| formula | space group | case | functional | remark | result | measured |
|---|---|---|---|---|---|---|
| bronze-phase titania | - | - | GFN1-xTB (tight binding) | - | average volume per atom 10.6 Å³ per atom | TiO2 (P42/mnm): volume = 10.40 Å³/atom (diffraction) |
| Al2SbAs | Pmn21 | - | PBE | - | average volume per atom 26.8 Å³ per atom | - |
| B3 magnesium sulphide | - | - | PBE+SOC | - | theoretical E_gap 3.34 eV | - |
| Ga7N3As3Sb | R3m | - | MACE-MPA-0 (machine-learned potential) | - | formation energy -0.08 eV atom⁻¹ | - |
| BaLiTeF | P4/nmm | -2.4% isotropic strain within the (110) plane | r2SCAN | - | average volume per atom 24.1 Å³ per atom | - |
| Ta4ZrCN4 | R3m | at p = 7.5 GPa | r2SCAN | - | a-axis length 3.117 angstrom; ρ_calc 13.62 g/cc; average distance from each atom to its closest neighbor 2.185 angstrom; Ta-site bond length averaged over the 6 nearest neighbours 2.194 angstrom | - |
| manganese(II) selenide | R-3m | +2% biaxial strain parallel to (11-20), zero out-of-plane strain | PBEsol | - | hole conductivity effective mass (directional harmonic mean) 0.200 m_0; highest Γ-point phonon frequency of the simulation cell 165.4 cm-1; maximum spin magnetic moment on a single atom 4.120 Bohr magnetons; strain energy per atom 7.759 meV per atom; half-trace of the in-plane stress tensor (compression negative) 3.208 GPa | - |
| ordered AlP0.5As0.5 | R3m | -1.2% isotropic strain within the (0001) plane | GFN1-xTB (tight binding) | - | strain energy per atom 2.930 meV per atom; half-trace of the in-plane stress tensor (compression negative) -1.857 GPa | - |
| zirconium germanate | R-3m | - | PBEsol | - | hole conductivity effective mass (directional harmonic mean) 0.947 m_0 | - |
| MoSiC2 | P3m1 | +2.4% isotropic strain within the (0001) plane | r2SCAN | - | average volume per atom 12.0 Å³ per atom | - |
| Ca2BiNbO6 | P4/mmm | - | PBE | doubtful | electronic density of states near the Fermi level (within about 0.2 eV) 0.142 states/eV per atom | - |
| ordered Ga0.5Al0.5Sb | P-4m2 | - | RPBE | - | theoretical E_gap 0.59 eV | - |
| K2AgCoF6 | Fm-3m | +1% isotropic strain within the (001) plane | PET-OMat-S (machine-learned potential) | - | average volume per atom 15.6 Å³ per atom | - |
| PdPt4Ni3 | P4mm | - | LDA | - | net spin moment 0.32 Bohr magnetons per atom | - |
| TaTi3Si4 | Pmmm | - | PET-OMAD-S (machine-learned potential) | - | Hill-averaged shear modulus GH 51.65 GPa; E_Hill 138.2 GPa; isotropic Poisson ratio (VRH) 0.338; longitudinal sound velocity vl (polycrystalline) 5.818 km/s; S-wave velocity of the polycrystalline material 2.880 km/s; elastic Debye temperature θD 394.1 K | - |
| Ba2Y2Fe4O11 | Cmmm | - | PBE+U | - | average volume per atom 12.8 Å³ per atom | - |